First-principles data

| compound | space group | system | functional | result | observed |
|---|---|---|---|---|---|
| Fe2MnGa | No. 123 | - | DFT-r2SCAN | cell volume per atom 13 Å³ per atom | - |
| Cu2(PO4)F | No. 15 | - | r2SCAN+U+rVV10 | cell volume per atom 11 Å³ per atom | volume 10.70 Å³/atom (diffraction) |
| Rh4Zn3Sb | No. 229 | - | DFT-r2SCAN | net magnetization 0.0 μB per atom | - |
| KSbS2 | No. 14 | (011) facet | r2SCAN+rVV10 | ionisation energy 4.7 eV | - |
| γ-tellurium dioxide | - | - | DFT-r2SCAN | calculated density 5.58 g/cm³; formation energy ΔEcp relative to the most competing phases -64 meV/atom; E_coh per atom 3.71 eV per atom | TeO2 (P41212): cohesive energy 3.57 eV per atom (heats of formation); TeO2 (α (paratellurite), P41212): density 6 g/cm³ (single crystal) |
| orthorhombic zinc silicon nitride | - | - | DFT-r2SCAN | calculated density 4.91 g/cm³; formation energy ΔEcp relative to the most competing phases -206 meV/atom; E_coh per atom 4.90 eV per atom | - |
| YCo2In | No. 51 | - | DFT-r2SCAN | heat of formation -0.3 eV per atom | - |
| Mn6Fe7 | No. 139 | - | DFT-r2SCAN | maximum local magnetic moment 3.81 μB; saturation magnetization 0.00 T; magnitude of the spin polarization at the Fermi level 0.00 %; energy of the lowest non-ferromagnetic order relative to the ferromagnetic state -117.4 meV per magnetic atom | - |